{"compound": "TiPtSiGe", "space_group": "Pmn21", "system": "+3% uniaxial strain along [100], other dimensions held", "method": "DFT-r2SCAN", "energy difference ΔE with respect to the unstrained lattice [meV atom⁻¹]": 8.797, "axial stress under uniaxial loading (tensile positive) [GPa]": 5.932}
{"compound": "hexagonal WC", "space_group": "P-6m2", "experimental value": "volume 10.32 Å³/atom (diffraction)", "method": "PBE+SOC", "cell volume per atom [Å³/atom]": 10.5}
{"compound": "GaTe", "system": "sheet", "method": "DFT-PBE", "m_h* (harmonic average over directions) [m_e]": 2.200}
{"compound": "Pb₂Cs₂Cl₃Br₃", "space_group": "P4̄m2, #115", "method": "PBEsol+D3", "m_h* (harmonic average over directions) [m_e]": 0.149}
{"compound": "BiIn₂Pd₂", "space_group": "P3m1, #156", "method": "revPBE", "DOS within ~0.2 eV of E_F [states/eV per atom]": 0.455}
{"compound": "Ti2TaMo3", "space_group": "Cmmm", "system": "-1% biaxial strain in the (001) plane", "method": "PET-OMAD-S (machine-learned potential)", "energy difference ΔE with respect to the unstrained lattice [meV atom⁻¹]": 1.928, "avg. in-plane stress (+ = tension) [GPa]": -1.950}
{"compound": "rhombohedral BN", "experimental value": "optical gap 5.95 eV (3-layer polytype, 8 K, micro-photoluminescence)", "method": "rev-vdW-DF2", "calculated band gap [eV]": 4.05}
{"compound": "PbCsCl₃", "space_group": "I4/mcm, #140", "method": "DFT-r2SCAN", "remark": "doubtful: it includes the strain energy of another functional's geometry", "formation energy from the elements [eV/atom]": -1.78}
{"compound": "TiSbSe2Te2", "space_group": "Pm", "method": "DFT-PBE", "formation energy from the elements [eV/atom]": -0.49}
{"compound": "MnFeGe4", "space_group": "I422", "method": "DFT-PBEsol", "cell volume per atom [Å³/atom]": 13.9}
{"compound": "NbO₂", "space_group": "I4₁/amd, #141", "method": "DFT-PBEsol", "DOS within ~0.2 eV of E_F [states/eV per atom]": 0.245}
{"compound": "ordered Ge₀.₂₅Si₀.₇₅", "space_group": "R3m, #160", "system": "biaxial ε_∥ = -1.2%, (0001) plane", "method": "DFT-PBEsol", "minimum optical phonon frequency ω_min at the Γ point (imaginary modes negative) [cm⁻¹]": 88.30}
{"compound": "TaAlLi₄O₆", "space_group": "Amm2, #38", "system": "biaxial ε_∥ = +3%, (100) plane", "method": "DFT-PBEsol", "lattice parameter a [Å]": 3.905, "b-axis lattice constant [Å]": 10.64, "c-axis lattice parameter [Å]": 6.362, "theoretical density [g/cc]": 4.168, "average distance from each atom to its closest neighbor [Å]": 1.886, "shortest Li nearest-neighbour distance [Å]": 1.965}
{"compound": "GeSi7", "space_group": "Pmm2", "system": "at 4 GPa", "method": "GFN1-xTB (tight binding)", "remark": "without LO-TO splitting", "maximum zone-center phonon frequency (no LO-TO splitting) [cm⁻¹]": 476}
{"compound": "CdFe₅O₈", "space_group": "F4̄3m, #216", "method": "DFT (LDA)", "DOS within ~0.4 eV of E_F [states/eV per atom]": 0.676, "spin polarization around the Fermi energy [%]": -32.59, "maximum local spin moment [μB]": 3.692}
{"compound": "ordered AlP₀.₅As₀.₅", "space_group": "P4̄m2, #115", "system": "using the Ga₂PAs cell parameters", "method": "PBEsol+D3(BJ)+SOC", "electron effective mass m* [m_e]": 0.28}